DFT results

When Co<sub>2</sub>Cu<sub>3</sub>Al<sub>3</sub> (Pmmm, no. 47) is calculated with PBEsol (remark: without LO-TO splitting), the top zone-centre optical mode is 339 cm-1. When C<sub>8</sub>H<sub>7</sub>BrO<sub>2</sub> (P-1, no. 2) (at 2 GPa) is calculated with rVV10 (remark: doubtful: the cell isn't fully relaxed), the volume per atom is 9.4 Å³/atom. Experiment gives C8H7BrO2 (P-1) at ambient pressure a volume of 10.70 Å³/atom (173 K, diffraction). When Hg7Al (Fm-3m) is calculated with r2SCAN+SOC, the volume per atom is 23.2 Å³/atom. When VW2Si6 (Immm) (+0.8% uniaxial strain along [100]) is calculated with MACE-MPA-0 (machine-learned potential), the volume per atom is 13.4 Å³/atom. We ran PBEsol on NaSbSe2 (R-3m) and found that its volume per atom is 25.4 Å³/atom. When Hf5C3P2 (R-3m) is calculated with SOGGA, the E<sub>form</sub> is -1.16 eV/atom. We ran TPSS on SnSO<sub>3</sub> (P2<sub>1</sub>/m, no. 11) and found that its hole conductivity effective mass (directional harmonic mean) is 1.114 m_e. We ran GFN1-xTB (tight binding) on ordered PbS<sub>0.2</sub>Se<sub>0.8</sub> (C2/m, no. 12) (+1% biaxial strain in the (001) plane) and found that its volume per atom is 25.6 Å³/atom.